Pu2O2S (P-3m1): theory against experiment

### Volume
| source | value | notes |
|---|---|---|
| PBEsol | 16.46 Å³/atom | calculated |
| PET-OMat-S+D3(BJ) (machine-learned potential) | 16.34 Å³/atom | calculated |
| r2SCAN | 17.73 Å³/atom | calculated |
| optPBE-vdW | 17.44 Å³/atom | calculated |
| HSE12s | 18.32 Å³/atom | calculated |
| HSE06 | 18.18 Å³/atom | calculated |
| MACE-MPA-0 (machine-learned potential) | 17.35 Å³/atom | calculated |
| measured | 18.13 Å³/atom | diffraction |

### Lattice constant c
| source | value | notes |
|---|---|---|
| PBEsol | 6.542 Å | calculated |
| measured | 6.768 Å | A-type rare earth oxide |
| measured | 6.77 Å | Ce2O2S type |

### Lattice constant a
| source | value | notes |
|---|---|---|
| PBEsol | 3.811 Å | calculated |
| measured | 3.92 Å | La2O3 type |